hexagonal ZrCd2 (P63/mmc, hexagonal) (same cell size and shape as TiCd2) was studied in PBEsol, where its computed energy band gap equals 0.00 eV.
Within PBE0, orthorhombic SnPb3Se4 (Cmmm, orthorhombic) ((001) biaxial strain, ε = +1.5%) is found to have a computed energy band gap of 0.00 eV.
As measured, HfO2 (P21/c) has a band gap of 5.9 eV. Within GW (G₀W₀@PBE), cubic hafnium oxide (Fm-3m, cubic) is found to have a computed energy band gap of 5.21 eV.
WSTe (P-3m1) (-2.25% biaxial strain in the (0001) plane) was studied in PBE0, where its computed energy band gap equals 1.36 eV.
In the lab, MoSeS (P3m1) shows an optical gap of 1.68 eV (film, 1 layer, photoluminescence). MoSeS (P-3m1) (+1.6% biaxial strain in the (0001) plane) was studied in HSE06@PBE, where its computed energy band gap equals 0.73 eV.
Within revPBE, PbCdS2 (R3m) (on the lattice of PbCdSe2) is found to have a computed energy band gap of 1.30 eV.
Within RPBE, BaCaTi2O6 (P4/mmm) (+1.8% shear strain between [110] and [001]) is found to have a computed energy band gap of 1.84 eV.
Within LAK, monoclinic Pt2RuIrSi4 (Pm, monoclinic) (external pressure of 12 GPa) is found to have a computed energy band gap of 0.00 eV.
Within r²SCAN, Ta7NbC2N2 (Pm) (-2.4% biaxial strain in the (010) plane) is found to have a computed energy band gap of 0.00 eV.
Within LDA, orthorhombic Co3Cu2 (Immm, orthorhombic) (uniaxially strained by +0.8% along [100]) is found to have a computed energy band gap of 0.00 eV.
Within WC, TiGeN2O (Cc) (+1.5% shear strain between [001] and [100]) is found to have a computed energy band gap of 2.57 eV.
As measured, AlGa2N3 (alloy, P63mc) has a band gap of 4.09 eV (film, photoluminescence peak). trigonal AlGa2N3 (P3m1, trigonal) was studied in PBEsol, where its computed energy band gap equals 2.30 eV.
monoclinic AlIn5As6 (Cm, monoclinic) (+2% uniaxial deformation along [010], cell otherwise fixed) was studied in PBE+D3(BJ), where its computed energy band gap equals 0.00 eV.
Within r²SCAN, orthorhombic Ga2NAs (Pmn21, orthorhombic) is found to have a computed energy band gap of 0.00 eV.
TaNbSe5 (Amm2) (at 1.5 GPa) was studied in PBEsol, where its computed energy band gap equals 0.00 eV.
cubic Ni3Pd (Fm-3m, cubic) (external pressure of 7.5 GPa) was studied in r²SCAN, where its computed energy band gap equals 0.00 eV.
As measured, WO3 (monoclinic) has a band gap of 2.6 eV (approximate value). Within r²SCAN, tetragonal WO3 (P4/ncc) is found to have a computed energy band gap of 1.46 eV.
tetragonal BaSrO2 (P4/mmm, tetragonal) (external pressure of 3 GPa) was studied in HSE06@PBE, where its computed energy band gap equals 3.57 eV.
In the lab, Ba0.5Sr0.5TiO3 (alloy, Pm-3m) shows an optical gap of 3.2 eV (film, spin-coated at 8000 rpm on Si, annealed at 850 C, Tauc plot from reflectance). BaSrTi2O6 (Cm) (+0.8% biaxial strain in the (010) plane) was studied in PBEsol, where its computed energy band gap equals 2.14 eV.
Within LDA (VWN), rhombohedral RhCo3Pt (R3m, rhombohedral) is found to have a computed energy band gap of 0.00 eV.
Within HSE06, tetragonal PbHfO2S (P4/mmm, tetragonal) (external pressure of 12 GPa) is found to have a computed energy band gap of 1.71 eV.
Within HSE06@PBE, tetragonal Cd4SnSiO8 (I-4, tetragonal) (uniaxially strained by +1.5% along [001]) is found to have a computed energy band gap of 2.48 eV.
Co2NiSi6 (Immm) (at 8 GPa) was studied in PBEsol, where its computed energy band gap equals 0.00 eV.
rhombohedral ScGaO3 (R32, rhombohedral) (same cell size and shape as ScAlO3) was studied in r²SCAN, where its computed energy band gap equals 4.94 eV.
tetragonal Fe6GeSi (P4/mmm, tetragonal) ((001) biaxial strain, ε = -1%) was studied in PBE, where its computed energy band gap equals 0.00 eV.
Within PBE, orthorhombic GeSiO4 (Cmmm, orthorhombic) ((001) biaxial strain, ε = -3%) is found to have a computed energy band gap of 3.55 eV.
Experiment gives BaCu2Se2 (Pnma) a band gap of 1.8 eV (powder, 295 K, diffuse reflectance). Within LDA, BaCu2Se2 (I4/mmm) is found to have a computed energy band gap of 0.20 eV.
Within PBE, hexagonal AgPb3 (P63/mmc, hexagonal) is found to have a computed energy band gap of 0.00 eV.
Within optB88-vdW, trigonal MnFeSe2 (P-3m1, trigonal) (uniaxially strained by -2.4% along [0001]) is found to have a computed energy band gap of 0.00 eV.
half-Heusler ScPtSb was studied in GW (G₀W₀@PBEsol), where its computed energy band gap equals 0.84 eV.
SnSi3 (R3m) was studied in r²SCAN, where its computed energy band gap equals 0.35 eV.
Within GW (G₀W₀@PBEsol), trigonal BaMg2P2 (P-3m1, trigonal) ((0001) biaxial strain, ε = +2.25%) is found to have a computed energy band gap of 1.80 eV.